Calculated properties

crystal	symmetry	case	functional	remark	calculated band gap [eV]	experiment
Ga3P2As	#156	(11-20)-oriented surface, film 3.9 angstroms in thickness	HSE06@PBE	-	2.43	-
ZrTe5 (zirconium pentatelluride)	#63	2D sheet, layer count 2	PBE+D3(BJ)	doubtful: the gap is so narrow that the bands may be crossed or inverted	0.08	ZrTe5 (Cmcm): band gap 0.08 eV (monolayer, 2D topological insulator gap, at surface step edge)
ordered In0.5Ga0.5P	#31	(100)-oriented surface, film 8.1 angstroms in thickness	PBE	-	1.71	bulk In0.5Ga0.5P (alloy, F-43m): band gap 1.9 eV (295 K)
Sb2Te3 (antimony telluride)	#62	-	HSE03	-	0.55	Sb2Te3 (layered quintuple-layer structure, R-3m): band gap 0.2 eV (scanning tunneling spectroscopy)
In2S3 (indium sulfide)	#166	2D sheet, layer count 3	HSE06	-	1.64	bulk In2S3 (beta, tetragonal, I41/amd): band gap 2.0 eV (single crystal, optical absorption)
alpha-cristobalite silica	#96	(001)-oriented surface, film 8.6 angstroms in thickness	HSE06@PBE	-	5.66	bulk SiO2 (quartz, P3121): band gap 9.0 eV (approximate)
Sb2SSeTe	#160	2D sheet, 1-layer	PBEsol+D3	-	0.95	-
In3GaP4	P-43m	-	HSE06@PBE	-	1.56	In0.75Ga0.25P (P63mc): band gap 1.6 eV (nanostructure, 10 K, photoluminescence assigned to band-to-band emission)
PbBrI	P3m1	-	PW91	-	2.37	-
rock salt calcium selenide	#225	(110)-oriented surface, film 10.5 angstroms in thickness	HSE06	-	2.60	bulk CaSe (NaCl structure, Fm-3m): band gap 3.85 eV (2 K, indirect, X-Gamma)
PbGe5	#12	(110)-oriented surface, film 8.0 angstroms in thickness	PBE	-	0.00	-
B6N3SbP2	#157	-	PBE+rVV10L	-	0.00	-
SnGeSTe	#160	-	HSE06	doubtful: the step to a band edge, which was taken from another method's bands, may not hold here	0.25	-
ordered Cs0.5Rb0.5O	#44	-	rSCAN	-	2.21	-
Ga4AlSb2As3	Cm	-	PBE0@PBE	-	1.63	-
Ga3In2PAs4	#119	-	TPSS	-	0.35	-
Bi3SbSe3Te3	#8	2D sheet, layer count 2	GLLB-SC	-	1.00	-
ordered WSe1.5S0.5	#8	2D sheet, 1-layer	HSE06@PBE	-	2.18	-
PbSnSSe	R3m	(11-20) surface, 4.2 Å film	HSE06@PBE	-	1.88	-
Cd2MgCl6	#162	2D sheet, layer count 2	PBEsol+D3(BJ)	-	3.89	-
Mg3H2Cl4	-	slab cut parallel to the (100) plane, thickness ≈ 7 Å, indices referred to the ordered cell	SCAN	-	5.05	-
ZnMg2	#139	(101)-oriented surface, film 15.5 angstroms in thickness	PBE	-	0.00	-
BiSbS3	#160	-	PBE+D3(BJ)	-	0.39	-
polar orthorhombic zirconia	-	(100)-oriented surface, film 5.3 angstroms in thickness	vdW-DF-cx	-	3.73	bulk ZrO2 (phase not stated): band gap 5.7 eV (approximate)
HfY2O5	#63	(001)-oriented surface, film 5.4 angstroms in thickness	PBEsol	-	2.59	-
Cs2O (cesium oxide)	#166	(11-20)-oriented surface, film 6.4 angstroms in thickness	HSE06@PBE	-	1.85	bulk Cs2O (R-3m): band gap 2.0 eV (approximate)
1T-platinum diselenide	#164	2D sheet, 1-layer	LDA	-	1.28	PtSe2 (1T, P-3m1): optical gap 0.75 eV (few layers, 2 layers, 300 K, spectroscopic ellipsometry)
InGa5Te6	Cm	sheet, 1 layer	r2SCAN+D3(BJ)	-	1.73	-
In (indium)	-	slab cut parallel to the (111) plane, ~10 Å thick, outermost In replaced by Sr	PBE+SOC	-	0.00	-
rock-salt NbC	Fm-3m	-	revPBE	-	0.00	band gap 0 eV (a metal, no gap)
GaAlN2	P3m1	(11-20) surface, 4.7 Å film	PBEsol	-	1.62	-
SnTiSr2O6	#123	-	PBE	-	2.62	-